DFT results

Calculations on CuHg₂O₆Te [C2/m] with DFT-HSE06 yield a largest sphere-integrated Cu moment magnitude of 0.75 μB.

With DFT-r2SCAN, we obtain for Au₅Cu₂Si [Cmcm] a real part ε1 of the complex permittivity for 633 nm light of -15 and an imaginary dielectric function ε2(633 nm) of 16.

Calculations on B₇FeTi₃ [Cmcm] with DFT-r2SCAN yield a titanium 3d occupation number per atom of 2.8, an occupied Ti 3d band centre relative to EF of -2.92 eV, an iron 3d occupation number per atom of 6.8, an occupied Fe 3d band centre relative to EF of -2.62 eV, a boron 2p occupation number per atom of 2.6 and an occupied B 2p band centre relative to EF of -5.30 eV.

With DFT-r2SCAN, we obtain for BaCrS₃ [Cm] a barium 5p occupation number per atom of 6.0, an occupied Ba 5p band centre relative to EF of -12.50 eV, a chromium 3d occupation number per atom of 4.8, an occupied Cr 3d band centre relative to EF of -2.51 eV, a sulfur 3p occupation number per atom of 4.8 and an occupied S 3p band centre relative to EF of -2.46 eV.

With DFT-r2SCAN, we obtain for Cl₆Li₅Na [C2/m] a mean atoms-in-molecules (AIM) basin volume for Na of 8.3 Å^3, a mean atoms-in-molecules (AIM) basin volume for Li of 3.7 Å^3 and a mean atoms-in-molecules (AIM) basin volume for Cl of 30.8 Å^3.

Calculations on LaNi2Ge [P63/mmc] with DFT-r2SCAN yield a lanthanum 5d occupation number per atom of 2.1, an occupied La 5d band centre relative to EF of -2.47 eV, a lanthanum 4f occupation number per atom of 0.2, an occupied La 4f band centre relative to EF of -1.78 eV, a nickel 3d occupation number per atom of 8.9 and an occupied Ni 3d band centre relative to EF of -1.99 eV.

Calculations on Rb3Mn2Br4Cl3 [Immm] with r2SCAN+U+rVV10 yield a Vzz(Mn) of 1.09 ×10²¹ V/m², an electric field gradient asymmetry η at the manganese nucleus of 0.33, an abs(CQ) for Mn of 8.71 MHz and a max. NQR freq. (Mn) of 2.56 MHz.

Calculations on CaMoO₄ [I4₁/amd] with DFT-HSE06 yield a calculated smallest direct gap of 5.28 eV and a calculated band gap with SOC of 5.27 eV. In experiments on CaMoO4 (I41/a), the band gap is 4.76 eV (single crystal, optical absorption edge). In experiments on CaMoO4 (tetragonal scheelite, I41/a), the band gap is 4.5 eV (single crystal, optical absorption).